Calculated properties

Calculations on alpha-strontium metasilicate [C2/c, No. 15] with PBEsol yield a lattice parameter a of 12.312 Å, a cell parameter along the b axis of 7.130 Å, a lattice parameter c of 10.850 Å and a lattice parameter β of 111.67 °. In experiments on it, a = 12.305, b = 7.129, c = 10.861 Å (single crystal, single-crystal diffraction, on the paper's own axes).

With HSE06, we obtain for alpha-AgGaO2 [R-3m] a lattice parameter a of 2.997 Å and a lattice parameter c of 18.561 Å. Experiment gives AgGaO2 (R-3m) a = 2.989, c = 18.534 Å (3-layer polytype, powder).

Calculations on orthorhombic yttrium fluoride with r2SCAN yield a lattice parameter a of 6.372 Å, a cell parameter along the b axis of 6.869 Å and a lattice parameter c of 4.384 Å. Measurements on it find a = 6.353, b = 6.85, c = 4.393 Å (diffraction, on the paper's own axes).

Calculations on A15 Zr3Au [Pm-3n, No. 223] with AM05 yield a lattice parameter a of 5.446 Å. Experimentally, it has a = 5.482 Å (A15).